First-principles data

## (11-20)-oriented NaAcTe2 surface (R-3m), 4.7 Å slab
HSE06 results
calculated band gap: 3.11 eV

## UO3 (P212121), (100) surface, 10.4 Å film
HISS results
calculated smallest direct gap: 4.634 eV
measured: bulk UO3 (P21): band gap 2.17 eV (experimental value quoted from Idriss)

## LaY2ScIn4 (R-3m)
PET-OMAD-S (machine-learned potential) results
lowest optical phonon at the zone centre (negative if imaginary): 54.61 cm⁻¹

## ScNaNb2O7 (C2)
HSE06 results
mean distance from Nb to its 4 nearest neighbours: 1.863 Å

## SrCaGaSi (Amm2), Sc substituting for Ca, 1 out of 7
LDA results
density of states within about 0.4 eV of the Fermi level: 0.453 states/eV per atom

## wolframite-type InVO4 (P2/c), Nb substituting for V, 1 in 4
GW (G₀W₀@HSE06) results
calculated widest gap near the Fermi level: 3.618 eV
calculated gap between filled and empty levels: 3.618 eV

## Nb4B2SnSe (Amm2)
PBEsol results
volume: 15.4 Å³ per atom

## Zr5C4O (C2/m), N substituting for C (site 1 of 2), 1 in 12
optB88-vdW results
density of states within about 0.4 eV of the Fermi level: 0.302 states/eV per atom

## As2S3 (C2/m)
TPSSh results
calculated band gap: 1.40 eV
measured: As2S3 (amorphous): optical gap 2.3 eV (absorption edge, glass)

## gamma-gallium selenide, vanadium substituting for Ga (site 2 of 2), with 25% vanadium
SCAN+rVV10 results
remark: doubtful: the moment doesn't fit the electron count, so bands are partly filled on this k-mesh
net spin moment of the cell: 2.445 μB
largest spin moment on one atom: 2.292 μB

## Sc4C2F3 (P-3m1), free-standing 2D crystal, 1L nanosheet
BEEF-vdW results
formation energy: -2.16 eV per atom

## V3Ru (Fm-3m), neutral vanadium vacancy (next to 8 V), 32-atom host supercell, Ru-rich regime
PBEsol results
formation energy: 2.18 eV

## Ca2Cu2Sn (C2/c), (010) surface, 8.4 Å film
HISS results
remark: doubtful: it includes the strain energy of another functional's geometry
surface energy: 0.81 J/m²

## Zr2Ta4C5Si (Pm), Nb substituting for Ta (6-fold site), 1 out of 8
optB86b-vdW results
density of states within about 0.4 eV of the Fermi level: 0.315 states/eV per atom

## (100)-oriented hafnium germanate surface (I41/amd), 10.0 Å slab
PBEsol results
surface energy: 0.91 J/m²

## Ca4LaY3Te8 (R-3m), Se substituting for Te (next to 3 Ca, 1 La and 2 Y), 1 in 16
r2SCAN results
density of states within about 0.4 eV of the Fermi level: 0.433 states/eV per atom

## In4GaAs3Sb2 (Cm)
HSE06 results
calculated gap between filled and empty levels: 0.083 eV

## (001)-oriented Zr3CoGe2 surface (Pnma), 10.4 Å slab
HSE12 results
work function: 4.13 eV

## A15 triniobium aluminide, Cd substituting for Nb, 1 out of 24
PBEsol results
density of states within about 0.4 eV of the Fermi level: 1.036 states/eV per atom

## ordered Mg0.5Cd0.5Se (P3m1), neutral Se vacancy (site 6 of 6), 48-atom supercell
B3PW91 results
calculated widest gap near the Fermi level: 1.658 eV
calculated gap between filled and empty levels: 1.658 eV

## Y2Pd2Al (P4/mbm)
r2SCAN+SOC results
density of states within about 0.2 eV of the Fermi level: 0.556 states/eV per atom

## Hf5Pd3 (P4/mmm), (110) surface, 9.1 Å film
r2SCAN results
mean distance to the nearest neighbour: 2.732 Å
distance between the film's outermost nuclei: 7.379 Å
shortest distance between two atoms: 2.655 Å

## (010)-oriented Sc5Bi surface (Cmmm), 13.9 Å slab
HISS results
density of states within about 0.2 eV of the Fermi level: 1.313 states/eV per atom

## Ti2GaN (P63/mmc), Si substituting for Ga, 1 in 8
PBEsol results
lattice constant a: 2.972 Å
lattice constant c: 13.15 Å
mean distance from the doped site to its 12 nearest neighbours: 2.845 Å
change in volume per atom: -0.658 %